Simulation summary

[r²SCAN] Ga4Sb2O9 in Pbam: volume = 12.8 Å³/atom
[r²SCAN] ilmenite-type MnSnO3: volume = 12.0 Å³/atom; vs experimental value: volume = 12.02 Å³/atom (diffraction)
[r2SCAN+rVV10] Rh3TlPbS2 in R-3m, #166: volume = 18.6 Å³/atom
[r2SCAN+rVV10] ScPd in Pm-3m: volume = 17.7 Å³/atom; vs experimental value: volume = 17.69 Å³/atom (diffraction)
[r²SCAN] HfZn3 in Cmcm, #63: volume = 15.7 Å³/atom
[r2SCAN+rVV10] Cs2ZnBr4 in Pnma: volume = 36.8 Å³/atom; vs experimental value: volume = 38.24 Å³/atom (diffraction)
[r2SCAN+D4] LiH2SeI in Pmma, #51: volume = 21.0 Å³/atom
[r²SCAN] TaFePt2 in I4/mmm: volume = 14.9 Å³/atom
[HSE] Mn5O8 in C2/m: volume = 10.4 Å³/atom; vs experimental value: volume = 10.42 Å³/atom (diffraction)
[r²SCAN] MgTa2N3 in Immm, #71: volume = 10.3 Å³/atom
[r2SCANh] LiTaO3 in P-1, #2, no spin: volume = 11.0 Å³/atom; vs experimental value: LiTaO3 (R3c): volume = 10.56 Å³/atom (diffraction)
[r2SCAN+rVV10] Bi2O2(SO3) in Aem2, #39: volume = 15.3 Å³/atom
[r²SCAN] LaIr2Ga3 in Cmcm: volume = 18.3 Å³/atom
[r2SCAN+D4] As3TeSe2 in P-3m1, #164: volume = 24.4 Å³/atom
[r2SCAN+rVV10] CuBe2GaSe4 in I-42m, #121: volume = 19.2 Å³/atom
[r2SCAN0] ordered Sn0.5Ge0.5F3 in I4/mcm, #140, no spin: volume = 17.8 Å³/atom
[vdW-DF3-opt2] PbSb4Te7 in P-3m1: volume = 32.8 Å³/atom
[HSE06+D3] MgIn2Se4 in R-3m, #166: volume = 26.1 Å³/atom
[r2SCAN+rVV10] YInSe3 in Cmc21: volume = 29.2 Å³/atom
[r²SCAN] Ca3YPd4 in P4/mmm, #123: volume = 21.6 Å³/atom
[GGA-PBEsol] V5C2 in C2/c, #15: volume = 10.4 Å³/atom
[r²SCAN] BaPt4In4 in P42/nmc: volume = 22.8 Å³/atom
[r²SCAN] CoGa6Sn2 in P-62m, #189: volume = 18.8 Å³/atom
[r²SCAN] Ba2MnRuO6 in C2/m: volume = 13.3 Å³/atom
[r2SCANh] ordered Mg0.5Hg0.4375Zn0.0625SiAs2 in I-4, #82: volume = 23.4 Å³/atom
[HSE] Pb15CrTe16 in Im-3m, #229: volume = 34.0 Å³/atom
[r2SCANh] Mg16Sn8Ge8SbP31 in P1: volume = 23.6 Å³/atom
[r²SCAN] η-Ti4Ni2O: volume = 12.8 Å³/atom; vs experimental value: volume = 12.98 Å³/atom (diffraction)
[r2SCAN+rVV10] Sc2FeSi2 in C2/m, #12: volume = 16.3 Å³/atom
[r²SCAN] KCu9Si4 in I4/mcm: volume = 13.5 Å³/atom
[r²SCAN] Ba4Sn11OsO16 in P1, #1: volume = 19.6 Å³/atom
[revTPSS] Pt2Au in P-3m1, #164: volume = 15.6 Å³/atom